Simulation summary

LiO (P-6m2)
functional: r2SCAN
remark: without LO-TO splitting
highest Γ-point phonon frequency: 841 cm⁻¹
measured: LiO (P63/mmc): highest zone-centre phonon 788 cm⁻¹ (powder, Raman)

Mn2W (C2/m)
functional: PBEsol
remark: without LO-TO splitting
highest Γ-point phonon frequency: 282 cm⁻¹